{"compound": "antifluorite lithium sulfide", "system": "+1.2% biaxial strain parallel to (111)", "method": "GLLB-SC", "calculated direct band gap [eV]": 6.899}
{"compound": "fluorite-type strontium chloride", "space_group": "Fm-3m, #225", "system": "pressure: 1.5 GPa", "method": "WC", "calculated direct band gap [eV]": 5.369, "measured": "SrCl2 (Fm-3m) at ambient pressure: band gap = 7.5 eV"}
{"compound": "α-LiAlO2", "space_group": "R-3m", "system": "at 4.5 GPa", "method": "PBE+D4", "calculated direct band gap [eV]": 6.849}
{"compound": "cubic cesium potassium antimonide", "method": "LDA (VWN)", "calculated direct band gap [eV]": 0.914, "measured": "band gap = 1.0 eV (cubic, p-type photocathode)"}
{"compound": "sinoite (disilicon dinitride oxide)", "method": "PBE0@PBE", "calculated direct band gap [eV]": 7.258}
{"compound": "half-Heusler LiAlSi", "system": "-1% biaxial strain parallel to (110)", "method": "HSE06 hybrid DFT", "calculated direct band gap [eV]": 2.193}
{"compound": "B2NAs", "space_group": "P-4m2", "system": "-1% biaxial strain in the (001) plane", "method": "GFN1-xTB (tight binding)", "calculated direct band gap [eV]": 2.358}
{"compound": "alpha-LiFeO2-type lithium indium oxide", "system": "+2% biaxial (001) strain at constant perpendicular cell length", "method": "PBE+D3", "calculated direct band gap [eV]": 2.092}
{"compound": "chalcopyrite silver gallium telluride", "method": "HSE06@PBE", "calculated direct band gap [eV]": 1.111, "measured": "band gap = 1.15 eV"}
{"compound": "InAl2N3", "space_group": "P3m1, #156", "method": "DFT (PBE)", "calculated direct band gap [eV]": 1.223}
{"compound": "Be2C", "space_group": "Fm-3m", "method": "GW (G0W0 from PBE)", "calculated direct band gap [eV]": 5.304}
{"compound": "B3As2Sb", "space_group": "P3m1", "method": "GW (G0W0 from PBE)", "calculated direct band gap [eV]": 2.292}
{"compound": "wurtzite AlN", "space_group": "P63mc", "system": "at 4.5 GPa", "method": "HSE06+D3(BJ)", "calculated direct band gap [eV]": 5.739, "measured": "AlN (P63mc) at ambient pressure: band gap = 6.0 eV (direct)"}
{"compound": "cubic gallium phosphide", "method": "WC+SOC", "calculated direct band gap [eV]": 1.731, "measured": "smallest direct gap = 2.8 eV (zincblende, Γ15v to Γ1c)"}
{"compound": "antifluorite potassium telluride", "system": "pressure: 3 GPa", "method": "HSE06@PBE", "calculated direct band gap [eV]": 3.489}
{"compound": "zinc-blende ZnS", "space_group": "F-43m, #216", "system": "+3% biaxial strain parallel to (001)", "method": "GW (G0W0 from PBE)", "calculated direct band gap [eV]": 3.123, "measured": "unstrained ZnS (β, F-43m): band gap = 3.6 eV (0 K)"}